Computed values

compound, space group, case, method, remark, result, experimental value
C₄H₅N₃O₅, "P1̄, no. 2", under biaxial strain of -1.2% in the (001) plane, SOGGA, doubtful, conduction-band effective mass 4.92 mₑ, -
GaIn₄N₅, "I4̄, no. 82", under biaxial strain of -1.2% in the (001) plane, HSE12, -, theoretical bandgap 1.26 eV, "Ga0.2In0.8N (alloy, P63mc): band gap 0.98 eV (film, 10 K, photoluminescence)"
Cu₂MnSe₄Si, "Pmn2₁, no. 31", -, HSE06, -, maximum spin magnetic moment on a single atom 4.439 μB, -
LaMgPd₂, "R3̄m, no. 166", -, r2SCAN, -, formation energy from the elements -0.77 eV atom⁻¹, -
BaLiTe₃Y, "P2₁/m, no. 11", lattice fixed to that of BaYLiSe₃, HSE06, -, mean NN distance 2.829 Å; average distance from the Te site to the atoms in its nearest-neighbour shell 2.793 Å, -
Ca₃Cu₇MgZn, "R3̄m, no. 166", "100% unlike-species pairs, R3̄m ordering", r2SCAN, -, formation energy from the elements -0.11 eV atom⁻¹, -
Fe₉Se₁₀, "P1̄, no. 2", -, HSE06, -, density of states within about 0.4 eV of the Fermi energy 0.243 states/eV per atom; spin polarization near EF 58.12 %; maximum spin magnetic moment on a single atom 3.565 μB, -
ScRhSnAl4, P4/mmm, -, r2SCAN, -, mass density 4.979 g/cm3; mean NN distance 2.652 Å; lattice parameter a 4.278 Å; lattice parameter c 6.824 Å; Sn-site bond length averaged over the 12 nearest neighbours 3.000 Å, -
columbium, -, "uniaxially strained by -3% along [001], zero transverse strain", LAK, -, density of states within about 0.2 eV of the Fermi energy 1.483 states/eV per atom; ⟨vF⟩ 5.615 10⁵ m/s; E_strain 14.08 meV atom⁻¹; uniaxial normal stress (compression negative) -7.418 GPa, -
As₃Pd₄Sr₂, "I4̄m2, no. 119", -, PET-OMat-S (machine-learned potential), -, lowest zone-center optical phonon frequency (negative if imaginary) 54.58 1/cm, -
9R metallic lithium, "R3̄m, no. 166", -, r2SCAN-L, -, mean atomic volume 19.5 Å3/atom, "volume 21.06 Å³/atom (20 K, diffraction)"
CaGeHg₂, "Fm3̄m, no. 225", -, HSE06, without LO-TO splitting, highest phonon wavenumber at q = 0 (without LO–TO splitting) 162 1/cm, -